{"compound": "Ge2NI", "space_group": "Pmn21", "system": "sheet, 2 layers", "method": "HSE06@PBE", "calculated band gap [eV]": 1.31}
{"compound": "Ge2N4Si (010) surface", "space_group": "P2_1/m, No. 11", "system": "7.5 Å film", "method": "PBE", "calculated band gap [eV]": 1.02}
{"compound": "AgF2Li", "space_group": "I-42d, No. 122", "method": "HSE06@PBE", "calculated band gap [eV]": 3.16}
{"compound": "SrMg", "space_group": "Pm-3m", "system": "(110) surface, 11.8 Å film", "method": "PBE", "calculated band gap [eV]": 0.00}
{"compound": "As", "system": "(11-20) film, about 10 Å thick, with Sb for the outermost As", "method": "HSE06", "calculated band gap [eV]": 0.23}
{"compound": "MgO2Sn (010) surface", "space_group": "P2_1/m, No. 11", "system": "3.5 Å film", "method": "PBEsol", "calculated band gap [eV]": 1.76}
{"compound": "TaGeSi", "space_group": "P3212", "system": "(0001) surface, 6.6 Å film", "method": "PBEsol", "calculated band gap [eV]": 0.00, "expt.": "bulk TaGeSi (phase not stated): band gap = 0 eV (metallic, no gap)"}
{"compound": "ordered Ge0.5Si0.5O2 (001) surface", "space_group": "P2_1, No. 4", "system": "14.0 Å film", "method": "PBEsol", "calculated band gap [eV]": 2.67}
{"compound": "CuO2Zn", "system": "thin (110)-oriented layer, about 8 Å thick ({110} on the underlying tetragonal axes), with Ge for the outermost Cu", "method": "optB88-vdW", "remark": "doubtful: the run may have ended in a false, metastable or unconverged electronic or spin state", "calculated band gap [eV]": 0.00}
{"compound": "niobium(IV) sulfide", "space_group": "I4_1/amd, No. 141", "method": "PBEsol", "calculated band gap [eV]": 0.00, "expt.": "NbS2 (phase not stated): band gap = 0 eV (a metal, no gap)"}
{"compound": "ordered Zr0.5Ti0.5Ge0.5Si1.5 (100) surface", "space_group": "C2, No. 5", "system": "4.3 Å film", "method": "PBEsol", "calculated band gap [eV]": 0.00}
{"compound": "Mg3H2Cl4", "space_group": "I4/mmm", "system": "(100) surface, 14.6 Å film", "method": "HSE06@PBE", "calculated band gap [eV]": 5.22}
{"compound": "InSe", "system": "sheet", "method": "HSE06", "calculated band gap [eV]": 2.33}
{"compound": "WMoSe4", "space_group": "Pmma", "method": "HSEsol", "calculated band gap [eV]": 1.23, "expt.": "Mo0.5W0.5Se2 (monolayer, P63/mmc): optical gap = 1.65 eV (monolayer, 12 K, photoluminescence)"}
{"compound": "CoMn (110) surface", "space_group": "Pm-3m, No. 221", "system": "9.9 Å film", "method": "PBEsol", "calculated band gap [eV]": 0.00}
{"compound": "rammelsbergite (nickel diarsenide)", "system": "(001) facet, 8.8 Å film", "method": "LDA", "calculated band gap [eV]": 0.00, "expt.": "bulk NiAs2 (β, rammelsbergite, marcasite type, Pnnm): band gap = 0.05 eV (ceramic, thermal gap, approximate, from data at 400-500 K, resistivity vs temperature)"}